Experimentally, Cd3Mg (P63/mmc) has a volume of 21.22 Å³/atom (diffraction).
Q: What does MACE-MPA-0 (machine-learned potential) give for Cd$_{3}$Mg (R$\bar{3}$m)?
A: The V/N is 23 Å³ per atom.

As measured, RbF (Fm-3m) has a volume of 22.43 Å³/atom (diffraction).
Task: estimate the MS2 result for rock-salt RbF.
Answer: V/N 23 Å³ per atom

Task: estimate the DFT (PBE) result for Si$_{2}$CGe (R3m) (ε_[0001] = -0.5%, uniaxial).
Answer: V/N 15 Å³ per atom

Q: What does PET-MAD-S 1.6+D3(BJ) (machine-learned potential) give for InBNP (P3m1)?
A: The V/N is 14 Å³ per atom.

Q: What does SevenNet-0 (machine-learned potential) give for tetragonal Sr$_{2}$MgWO$_{6}$ (under biaxial strain of -2.4% in the (001) plane)?
A: The V/N is 13 Å³ per atom.

Task: estimate the DFT (PBEsol) result for GeNbCSn (Pmm2).
Answer: V/N 19 Å³ per atom

Task: estimate the SCAN result for InGa (Pm-3m).
Answer: V/N 22 Å³ per atom

Task: estimate the DFT (PBE) result for ReW$_{2}$O$_{9}$ (P$\bar{3}$m1) (ε_[11$\bar{2}$0] = -2%, uniaxial).
Answer: V/N 14 Å³ per atom